{"compound": "monoclinic NaHS", "space_group": "P21/m", "system": "(0 1 0) facet, film thickness 9.0 Å", "method": "LDA", "valence band maximum below the vacuum level [eV]": 5.62}
{"compound": "ordered InSe0.5S0.5", "system": "sheet", "method": "revTPSS", "remark": "doubtful", "valence band maximum below the vacuum level [eV]": 6.19}
{"compound": "tetragonal CsTlClBr", "space_group": "P4mm", "system": "(1 1 0) facet, film thickness 10.3 Å", "method": "HSE06@PBE", "valence band maximum below the vacuum level [eV]": 5.82}
{"compound": "orthorhombic ordered Si1.5Ge0.5C", "space_group": "C2221", "system": "(1 1 0) facet, film thickness 13.6 Å", "method": "GGA-PBEsol", "valence band maximum below the vacuum level [eV]": 4.77}
{"compound": "3R-WS2", "space_group": "R3m", "system": "sheet, 2 layers", "method": "HSE", "remark": "doubtful", "valence band maximum below the vacuum level [eV]": 5.62, "measured": "WS2 (R3m): ionisation energy 5.74 eV (film, 1 layer)"}
{"compound": "HfZrO4", "space_group": "P21/m", "system": "(010) surface, 7.1 Å film", "method": "HSE06@PBE", "valence band maximum below the vacuum level [eV]": 7.01}
{"compound": "Rb6PAs", "space_group": "P-6m2", "system": "(11-20) surface, 12.2 Å film", "method": "GGA-PBE", "valence band maximum below the vacuum level [eV]": 1.15}
{"compound": "rhombohedral WSSe", "space_group": "R3m", "system": "sheet, layer count 2", "method": "vdW-DF-cx", "remark": "doubtful", "valence band maximum below the vacuum level [eV]": 4.42}
{"compound": "MoSSe", "system": "Bi_{Mo} center (next to 4 S and 2 Se) in a sheet, Bi doping level: 8.33%", "method": "HSE06@PBE", "valence band maximum below the vacuum level [eV]": 5.45}
{"compound": "MgPbO3", "space_group": "R3c", "system": "(11-20) surface, 5.4 Å film", "method": "GGA-PBEsol", "valence band maximum below the vacuum level [eV]": 6.80}
{"compound": "monoclinic ordered W0.5Mo0.5Se1.5Te0.5", "space_group": "P2/m", "system": "sheet, layer count 2", "method": "HSE06@PBE", "valence band maximum below the vacuum level [eV]": 5.32}
{"compound": "orthorhombic ordered Mg0.8Zn0.2O", "space_group": "Immm", "system": "(0 0 1) facet, film thickness 7.5 Å", "method": "GGA-PBEsol", "valence band maximum below the vacuum level [eV]": 4.59}
{"compound": "clausthalite (PbSe)", "system": "(1 1 0) facet, film thickness 8.7 Å", "method": "r²SCAN", "valence band maximum below the vacuum level [eV]": 4.90}
{"compound": "delta-ZnCl2", "system": "(1 0 0) facet, film thickness 9.6 Å", "method": "PBE0@PBE", "valence band maximum below the vacuum level [eV]": 8.60}
{"compound": "Janus PtSSe", "space_group": "P3m1", "system": "sheet, 1 layer", "method": "LDA", "remark": "doubtful", "valence band maximum below the vacuum level [eV]": 6.53}
{"compound": "rhombohedral InGaO3", "space_group": "R-3", "system": "(0001) facet, film thickness 14.1 Å", "method": "PBE+D3", "valence band maximum below the vacuum level [eV]": 6.27}
{"compound": "orthorhombic InGa2As3", "space_group": "Imm2", "system": "(1 0 0) facet, film thickness 8.1 Å", "method": "LDA", "valence band maximum below the vacuum level [eV]": 5.12}
{"compound": "Al3N2As", "system": "(100) film, approximately 10 Å thick, indexed in the ordered unit cell, with P on the outermost As sites", "method": "PBE+D4", "valence band maximum below the vacuum level [eV]": 5.27}
{"compound": "trigonal Pb6S5Se", "space_group": "P-3m1", "system": "(10-10) facet, film thickness 11.1 Å", "method": "LAK", "valence band maximum below the vacuum level [eV]": 5.05}
{"compound": "HfO2", "space_group": "Pca21", "system": "(010) surface, 15.0 Å film", "method": "HSE06@PBE", "valence band maximum below the vacuum level [eV]": 8.24}
{"compound": "AlAs", "system": "(110) film, thickness t ≈ 12 Å", "method": "r²SCAN", "valence band maximum below the vacuum level [eV]": 5.63}
{"compound": "trigonal MgAl2H8", "space_group": "P-3m1", "system": "sheet, 1-layer slab", "method": "r²SCAN", "valence band maximum below the vacuum level [eV]": 8.18}
{"compound": "Bi3SbSe3Te3", "system": "neutral V_{Te} center (next to 3 Bi) in a sheet, cell size N_atoms = 20", "method": "RPBE", "remark": "doubtful", "valence band maximum below the vacuum level [eV]": 4.70}
{"compound": "tetragonal SrTiO3", "space_group": "I4/mcm", "system": "(1 0 0) facet, film thickness 8.3 Å", "method": "PBE+U", "valence band maximum below the vacuum level [eV]": 5.79, "measured": "SrTiO3 (cubic perovskite, Pm-3m): ionisation energy 7.5 eV ((001) face, photoelectron spectroscopy)"}
{"compound": "orthorhombic CdSb", "space_group": "Pbca", "system": "(0 1 0) facet, film thickness 8.3 Å", "method": "TPSS", "valence band maximum below the vacuum level [eV]": 4.46}
{"compound": "trigonal ordered Mg0.5Zn0.5O", "space_group": "P3m1", "system": "(11-20) facet, film thickness 6.5 Å", "method": "r²SCAN", "valence band maximum below the vacuum level [eV]": 5.91}
{"compound": "triclinic ordered PbSe0.5Te0.5", "space_group": "P-1", "system": "(0 0 1) facet, film thickness 21.8 Å", "method": "r²SCAN", "valence band maximum below the vacuum level [eV]": 4.22}
{"compound": "In2Al3As5", "space_group": "Imm2", "system": "(100) surface, 4.1 Å film", "method": "LDA", "valence band maximum below the vacuum level [eV]": 5.52}
{"compound": "hexagonal Na3Bi", "space_group": "P63/mmc", "system": "(0001) facet, film thickness 19.2 Å", "method": "r²SCAN", "valence band maximum below the vacuum level [eV]": 2.88}
{"compound": "layered α-LiAlO2", "system": "(11-20) facet, film thickness 14.0 Å", "method": "GGA-PBEsol", "valence band maximum below the vacuum level [eV]": 5.84}
{"compound": "monoclinic ordered Zr0.5Ti0.5O2", "space_group": "P21", "system": "(0 0 1) facet, film thickness 5.1 Å", "method": "vdW-DF-C09", "valence band maximum below the vacuum level [eV]": 4.40}
{"compound": "galena (PbS)", "system": "(1 1 0) facet, film thickness 4.2 Å", "method": "GGA-PBE", "valence band maximum below the vacuum level [eV]": 4.83, "measured": "PbS (Fm-3m): ionisation energy 5 eV (photoemission threshold)"}